DFT results

- Au1 Ba1 La1 S3 [Cmcm]: G0W0 with spin-orbit coupling calculated band gap 2.78 eV
- As2 K3 Te4 [P21/c]: r²SCAN electronic permittivity by r2SCAN 5.70
- B16 Sc7 V1 [P6/mmm]: r²SCAN volume 9.7 Å³/atom
- As3 In4 P1 [Pmm2]: r²SCAN volume 27.8 Å³/atom
- HgIn4As4Se [R3m]: HSE06+D3 formation energy -0.29 eV/atom
- Al1 Li1 Se2 [I-42d]: G0W0@r2SCAN (with r2SCAN's spin-orbit coupling added) calculated least direct gap by G0W0 with spin-orbit coupling 4.81 eV, calculated excess of the least direct gap over the band gap by G0W0 with spin-orbit coupling 0.00 eV
- Nb1 Pd1 Ti2 [P4/mmm]: r2SCAN+rVV10 bulk modulus 157 GPa
- Al7 Ir1 O48 Y24 [P1]: r²SCAN shear modulus 68 GPa, Young's modulus 177 GPa
- Zr2Nb2C3 [C2/m], (31-1) surface: RPBE adsorption energy of O by RPBE -2.07 eV
- Cu16 Ni1 O32 Y7 [P1]: r2SCAN+U bulk modulus 164 GPa
- Ba1 S2 Zn1 [Pnma]: r²SCAN formation energy -1.69 eV/atom
- tetradymite-type Sb2Te2Se, start: r²SCAN: G0W0@r2SCAN least direct gap by G0W0 from r2SCAN 0.42 eV, excess of the least direct gap over the band gap by G0W0 from r2SCAN 0.00 eV; vs experiment: band gap = 0.34 eV (296 K, optical transmission)
- Ca2In2S5 [P-3m1]: HSE calculated least direct gap 1.67 eV
- CuAu-I ordered InGaAs2 [P-4m2]: HSE06 with spin-orbit coupling where it matters, at 300 K density-of-states mass of the holes in HSE06 0.31 mₑ
- GdPt2Sn [P63/mmc], (10-16) surface: r²SCAN work function 3.51 eV
- Ge1 N2 O1 Si1 [Cm]: r²SCAN density 3.78 g/cm³, energy above competing phases 51 meV/atom, cohesive energy 5.43 eV/atom